DFT results

With DFT-r2SCAN, we obtain for Mn2CaSrGe2 (space group P4mm) a mass density of 4.65 g cm⁻³, an energy above the convex hull of competing phases of 7 meV per atom and an energy of cohesion of 3.60 eV atom⁻¹.
With DFT-r2SCAN, we obtain for SrRuZn2 (space group R-3m) (no spin) an atomic volume of 19.2 Å³/atom.
With DFT-PBE, we obtain for Ti2OS (space group P6_3/mmc) a shear modulus μ of 52 GPa and an elastic modulus (E) of 140 GPa.
Calculations on GaMgSc (space group P4/nmm) with DFT-r2SCAN yield a mass density of 3.79 g cm⁻³, an energy above the convex hull of competing phases of 86 meV per atom, an energy of cohesion of 3.25 eV atom⁻¹ and a DOS at the Fermi level of 0.57 per eV per atom.
With r2SCAN, of the electrons alone, we obtain for CoO2H (space group Pmn2_1) a refractive index n of 2.942 and a birefringence magnitude of 0.190.
With r2SCAN+rVV10, we obtain for TlSiI3 (space group Pna2_1) a mass density of 5.46 g cm⁻³, an energy above the convex hull of competing phases of 170 meV per atom and an energy of cohesion of 2.64 eV atom⁻¹.
Calculations on NbRbF6 (space group Fm-3m) with DD-r2SCANH with spin-orbit coupling yield a calculated band gap of 12.79 eV.
Calculations on CrSiO4H (space group Pm) with DFT-r2SCAN yield a maximum on-site magnetic moment of 2.32 μ_B, a volume magnetization μ0M of 0.00 T and a magnetic energy difference ΔE = E_other − EFM (lowest-energy other order) of -123 meV per magnetic atom.
Calculations on Ca3N2 (space group R-3c) with DFT-HSE06 yield an atomic volume of 18.1 Å³/atom.
Calculations on Hg3AsS4Cl (space group P6_3mc) with HSE06+D3 yield a net magnetization of 0.00 μB/atom.
Calculations on CoFe4Y (space group P-6m2) with DFT-r2SCAN yield a maximum on-site magnetic moment of 2.79 μ_B, a volume magnetization μ0M of 1.51 T, a spin polarization ratio at the Fermi energy (absolute value) of 51 % and a magnetic energy difference ΔE = E_other − EFM (lowest-energy other order) of 117 meV per magnetic atom.
Experiment gives SnO (P4/nmm) a volume of 17.46 Å³/atom (diffraction). Calculations on SnO (space group P2_1/c) with rev-vdW-DF2 yield an atomic volume of 20.1 Å³/atom.
Experimentally, Te (P3121) has a cohesive energy of 47 kcal/mol, or 2.04 eV per atom. Experimentally, Te (hexagonal-rhombohedral, P3121) has a density of 6.24 g/cm³ (293 K). Calculations on Te (space group F222) with DFT-PBE yield a mass density of 6.39 g cm⁻³, an energy above the convex hull of competing phases of 59 meV per atom, an energy of cohesion of 2.36 eV atom⁻¹ and a DOS at the Fermi level of 0.48 per eV per atom.
Calculations on Os3Ni2Hf3B2 (space group P2/m) with DFT-r2SCAN yield a mass density of 15.35 g cm⁻³, an energy above the convex hull of competing phases of 21 meV per atom, an energy of cohesion of 7.16 eV atom⁻¹ and a DOS at the Fermi level of 0.25 per eV per atom.
With DFT-HSE06, we obtain for InLiSi2Se6 (space group Fdd2) a calculated band gap of 2.78 eV.
Measurements on MnO (Fm-3m) find a volume of 10.98 Å³/atom (diffraction). Calculations on MnO (space group R-3m) with r2SCAN+U yield an atomic volume of 11.0 Å³/atom.
Calculations on CoTi2H6 (space group Fm-3m) with DFT-r2SCAN yield a maximum on-site magnetic moment of 0.56 μ_B, a volume magnetization μ0M of 0.40 T, a spin polarization ratio at the Fermi energy (absolute value) of 38 % and a magnetic energy difference ΔE = E_other − EFM (lowest-energy other order) of 10 meV per magnetic atom.
Calculations on PtSrAs (space group P6_3/mmc) with DFT-r2SCAN yield a net magnetization of 0.00 μB/atom.
Calculations on VRu2Si2 (space group C2/m) with DFT-PBE yield a net magnetization of 0.00 μB/atom.
With DFT-r2SCAN, we obtain for HfTi2Ni9 (space group P4/mmm) an atomic volume of 11.8 Å³/atom.
Calculations on Al2Au2Y (space group C2/m) (ISPIN = 1) with DFT-r2SCAN yield a heat of formation of -0.64 eV atom⁻¹.
Calculations on SnCu2Te3 (space group Imm2) with r2SCAN+rVV10 yield an atomic volume of 28.2 Å³/atom.
With r2SCAN+rVV10, we obtain for RuThP (space group P-6m2) an atomic volume of 19.6 Å³/atom.
Calculations on VNa2RbO4 (space group I-42m) with DFT-r2SCAN yield an atomic volume of 15.6 Å³/atom.
With r2SCAN+rVV10, we obtain for Pd3I2O12 (space group C2) a mass density of 6.09 g cm⁻³, an energy above the convex hull of competing phases of 79 meV per atom and an energy of cohesion of 3.28 eV atom⁻¹.
With DFT-HSE06, we obtain for AlKGeO4 (space group P6_3) a calculated minimum direct energy gap of 5.80 eV.
With DFT-r2SCAN, we obtain for WTa3UC5 (space group R3m) an atomic volume of 11.6 Å³/atom.
Calculations on CsTcH8 (space group P2/m) with DFT-r2SCAN yield a mass density of 3.22 g cm⁻³, an energy above the convex hull of competing phases of 62 meV per atom and an energy of cohesion of 2.68 eV atom⁻¹.
With r2SCAN+rVV10, we obtain for IrNaRb2H6 (space group Fm-3m) a net magnetization of 0.00 μB/atom.
Calculations on Al12Tc (space group Im-3) with DFT-r2SCAN yield a heat of formation of -0.17 eV atom⁻¹.
Calculations on CuTiZr (space group I4mm) with DFT-r2SCAN yield a mass density of 6.52 g cm⁻³, an energy above the convex hull of competing phases of 16 meV per atom, an energy of cohesion of 4.86 eV atom⁻¹ and a DOS at the Fermi level of 0.49 per eV per atom.
With DFT-r2SCAN, we obtain for TaMnB4 (space group P6/mmm) a mass density of 9.02 g cm⁻³, an energy above the convex hull of competing phases of 50 meV per atom, an energy of cohesion of 6.51 eV atom⁻¹ and a DOS at the Fermi level of 0.28 per eV per atom.